Computed values

monoclinic Sc2SnTe4 (No. 12), at 300 K by r²SCAN+rVV10 -> phonon frequency at 50% of cumulative κ_lat (grain size 100 nm) 41 cm^-1, phonon frequency at 90% of cumulative κ_lat (grain size 100 nm) 99 cm^-1
half-Heusler LiInSn (No. 216), mobile electrons by HSE06 + spin-orbit coupling -> 300 K Seebeck coefficient when doped to 1e+18 carriers per cubic centimeter -39 μV/K, 300 K Seebeck coefficient when doped to 1e+19 carriers per cubic centimeter -42 μV/K, 300 K Seebeck coefficient when doped to 1e+20 carriers per cubic centimeter -46 μV/K, 300 K Seebeck coefficient when doped to 1e+21 carriers per cubic centimeter -32 μV/K
BaAgNiF6 (C2) by r²SCAN+U -> computed smallest direct band-gap energy E_g,dir 0.98 eV
tetragonal Zn3BeTe4 (No. 121), at 300 K by r²SCAN+rVV10 -> frequency at 50% cumulative lattice thermal conductivity 33 cm^-1, frequency at 90% cumulative lattice thermal conductivity 77 cm^-1
monoclinic Cu2HgIn2S5 (No. 8) by r²SCAN + spin-orbit coupling (remark: The undoped crystal's own electrons and holes change the coefficient by 10 μV/K or more up to 10¹⁹ per cm³ at 300 K, up to 10²⁰ at 600 K and up to 10²⁰ at 900 K, and the second set's often at heavier doping and lower temperature too. Those values, of which some even have their sign reversed, hang on the gap, and on giving electrons and holes the same relaxation time. r2SCAN usually makes a gap too narrow. HSE06 gives these bands a gap of 0.75 eV) -> intrinsic thermopower at 300 K -41 μV/K, intrinsic thermopower at 600 K -54 μV/K, intrinsic thermopower at 900 K -62 μV/K
orthorhombic AgScSnS4 (No. 74), mobile electrons by r²SCAN + spin-orbit coupling (remark: The undoped crystal's own electrons and holes change the coefficient by 10 μV/K or more up to 10¹⁸ per cm³ at 600 K and up to 10¹⁹ at 900 K, and the second set's often at heavier doping and lower temperature too. Those values hang on the gap, and on giving electrons and holes the same relaxation time. r2SCAN usually makes a gap too narrow. HSE06 gives these bands a gap of 0.92 eV) -> 300 K Seebeck coefficient when doped to 1e+18 carriers per cubic centimeter -301 μV/K, 300 K Seebeck coefficient when doped to 1e+19 carriers per cubic centimeter -130 μV/K, 300 K Seebeck coefficient when doped to 1e+20 carriers per cubic centimeter -40 μV/K
hexagonal MoS2 (molybdenum disulphide) (No. 194), mobile electrons by r²SCAN + spin-orbit coupling -> max. power factor/τ (Seebeck magnitude ≥ 100 μV/K, T = 300 K) 23 ×10¹⁰ W/(m K² s)
monoclinic Na2ZnGeO4 (No. 7) by DFT-r2SCAN -> stiffness matrix element C11 111 GPa, stiffness matrix element C12 40.6 GPa, stiffness matrix element C13 67.7 GPa, stiffness matrix element C22 111 GPa, stiffness matrix element C23 80.7 GPa, stiffness matrix element C33 125 GPa
RbLiF2 (C2/c) by DFT-r2SCAN -> minimum lithium–fluorine bond distance d_min 1.80 Å, minimum rubidium–fluorine bond distance d_min 2.82 Å
Ag3Sc(AsO4)2 (C2/m), holes by r²SCAN + spin-orbit coupling (remark: The undoped crystal's own electrons and holes change the coefficient by 10 μV/K or more up to 10¹⁸ per cm³ at 900 K, and the second set's often at heavier doping and lower temperature too. Those values hang on the gap, and on giving electrons and holes the same relaxation time. r2SCAN usually makes a gap too narrow. HSE06 gives these bands a gap of 2.61 eV; The holes are so heavy that they may hop rather than move in bands, which the calculation assumes) -> largest ratio of power factor to scattering time at 300 K 11 ×10¹⁰ W/(m K² s), largest ratio of power factor to scattering time at 600 K 11 ×10¹⁰ W/(m K² s), largest ratio of power factor to scattering time at 900 K 8.6 ×10¹⁰ W/(m K² s)
NpCl3 (P63/m) by r²SCAN+rVV10 -> volume 25 Å³ per atom [experimental value: volume = 25.36 Å³/atom (diffraction)]
monoclinic SO3 (sulphur trioxide) (No. 14), mobile electrons by PBEsol on HSE06 bands (remark: The power factor isn't converged with the carriers' mesh of wavevectors) -> all-valley density-of-states mass m_DOS at 300 K 0.77 m_e, effective DOS at 300 K 1.7 ×10¹⁹ per cm³, modeled Seebeck coefficient at a carrier concentration of 1 × 10¹⁸ cm⁻³ and 300 K -400 μV/K, modeled (S²σ)_max at 300 K 3.0 μW/(cm K²), ε_inf 2.40, low-frequency dielectric constant ε(0) 5.2